Computed values

r2SCAN meta-GGA gives DyCo3B2 (space group P6/mmm) (remark: 4f moments left out) a net magnetization of 0.00 μ_B/atom. Measurements on DyCo3B2 (P6/mmm) find a saturation moment per atom of 1.267 μB (5 K, SQUID magnetometry).
r2SCAN with the gap of HSE06, with independent particles gives MgZn2N2 (space group Ibca, No. 73) a thin-film extinction coefficient (k) at λ = 193 nm of 1.37 and a n_film(193 nm) of 2.42.